Calculated properties

Within optB88-vdW, tetragonal Zr₂Ga in I4/mcm is found to have a formation enthalpy of -0.46 eV atom⁻¹. Experiment gives Zr2Ga (I4/mcm) a formation enthalpy of -160 kJ/mol (give or take 0.022, by direct synthesis calorimetry).
Bi3FeMo2O12 in C2/c was studied in PBE+D3 (remark: D3 may have made this false), where its formation enthalpy equals -1.67 eV atom⁻¹.